DFT results

Task: estimate the Tersoff (force field) result for ordered Si<sub>0.5</sub>Ge<sub>0.5</sub> (No. 166) (-2% [11-20] uniaxial strain) (remark: without LO-TO splitting).
Answer: highest Γ-point phonon frequency 505 cm-1
Experiment gives Si0.5Ge0.5 (diamond-type random alloy, Fd-3m) a highest zone-centre phonon of 490 cm⁻¹ (film, 300 K, Raman scattering).

Q: What does GGA-PBEsol give for Ca6PAs3 (R-3m) (remark: without LO-TO splitting)?
A: The highest Γ-point phonon frequency is 266 cm-1.

Q: What does LDA give for NiAs-type NiTe (P63/mmc) (-1.5% biaxial strain in the (0001) plane, other dimensions held) (remark: without LO-TO splitting)?
A: The highest Γ-point phonon frequency is 226 cm-1.

Q: What does GGA-PBE give for soda ash (No. 12) (biaxial ε<sub>∥</sub> = +1.5%, (001) plane) (remark: without LO-TO splitting)?
A: The highest Γ-point phonon frequency is 1393 cm-1.
In experiments on Na2CO3 (C2/m), the highest zone-centre phonon is 1425 cm⁻¹ (film, 80 K, infrared absorption).